{"formula": "orthorhombic Al4As2O9", "sg": "Pbam", "xc": "DFT-r2SCAN", "cell volume per atom [A^3/atom]": 11.3}
{"formula": "tetragonal LiGdCl4 (lithium gadolinium chloride)", "sg": "I41/a", "xc": "DFT-r2SCAN", "cell volume per atom [A^3/atom]": 23.0, "expt.": "volume 22.91 Å³/atom (diffraction)"}
{"formula": "monoclinic Ag2HgSnSe2S2", "sg": "C2", "xc": "r²SCAN+rVV10", "cell volume per atom [A^3/atom]": 25.9}
{"formula": "monoclinic lithium samarium molybdate", "sg": "P2/c", "xc": "DFT-r2SCAN", "cell volume per atom [A^3/atom]": 12.4}
{"formula": "Ti3SnO", "sg": "Pm-3m", "xc": "DFT-r2SCAN", "cell volume per atom [A^3/atom]": 14.9}
{"formula": "orthorhombic Ta-W compound TaW", "sg": "Imma", "xc": "DFT-r2SCAN", "cell volume per atom [A^3/atom]": 16.8}
{"formula": "Li3Ni4Ge2", "sg": "P-3m1", "xc": "DFT-r2SCAN", "cell volume per atom [A^3/atom]": 11.4}
{"formula": "hexagonal ordered Hf0.25Zr0.75N", "sg": "P-6m2", "xc": "DFT-r2SCAN", "cell volume per atom [A^3/atom]": 11.9}
{"formula": "monoclinic titanium(IV) carbonate", "sg": "P21/c", "xc": "DFT-HSE06", "cell volume per atom [A^3/atom]": 12.4}
{"formula": "trigonal Fe-Ni compound Fe7Ni2", "sg": "P-3m1", "xc": "DFT-r2SCAN", "cell volume per atom [A^3/atom]": 11.6}
{"formula": "tetragonal Hf-Co compound Hf2Co", "sg": "I4/mcm", "xc": "DFT-r2SCAN", "cell volume per atom [A^3/atom]": 17.9}
{"formula": "rhombohedral HfTiCN", "sg": "R3m", "xc": "DFT-r2SCAN", "cell volume per atom [A^3/atom]": 11.0}